Computed values

1. In3GaPSb3 (space group Cm), (010) facet, thickness t = 11.1 Å: r2SCAN+SOC (remark: doubtful: it includes the strain energy of another functional's geometry) surface energy 0.48 J/m²
2. NbInS2 (space group P-6m2), (11-20) facet, thickness t = 9.8 Å: optB86b-vdW (remark: doubtful: it includes the strain energy of another functional's geometry) surface energy 1.26 J/m²
3. β-YPS, Ru_Si, 1 of 6 replaced: GW (G₀W₀@r2SCAN) calculated widest gap near the Fermi level 3.644 eV, calculated gap between filled and empty levels 3.644 eV
4. Cd4S3Se (space group Pmn2_1): vdW-DF2 calculated smallest direct gap 0.791 eV
5. Sc2Al3N5 (space group Imm2), P_N (next to 4 Al), 1 of 25 replaced: r2SCAN meta-GGA lattice constant a 3.250 Å, lattice constant b 16.56 Å, lattice constant c 4.556 Å, mean distance from the doped site to its 4 nearest neighbours 2.252 Å, change in volume per atom 3.169 %
6. LaRh2Si2N (space group I4/mmm): r2SCAN meta-GGA density of states within about 0.2 eV of the Fermi level 0.341 states/eV per atom
7. Au6In3Sb2 (space group P2_1/c), (001) facet, thickness t = 4.9 Å: OFR2 (remark: doubtful: it includes the strain energy of another functional's geometry) surface energy 0.54 J/m²
8. VPt2Ni (space group F222): MACE-MPA-0 (machine-learned potential) volume 13.8 Å³ per atom
9. Ga (space group Cmcm), (110) surface, 13.1 Å film: SOGGA density of states within about 0.4 eV of the Fermi level 0.365 states/eV per atom
10. TlCuSe (space group P4/nmm): r2SCAN+rVV10 lattice constant a 4.021 Å, lattice constant c 8.309 Å [measured: a = 4.087, c = 8.195 Å (X-ray diffraction)]
11. LiLa2CuO2S2 (space group P-4m2), Mg_Cu, 1 of 4 replaced: SG4 substitution energy 0.46 eV
12. BaTaRhO6 (space group P312), (11-20) facet, thickness t = 10.5 Å: HSE06 hybrid DFT calculated band gap 1.88 eV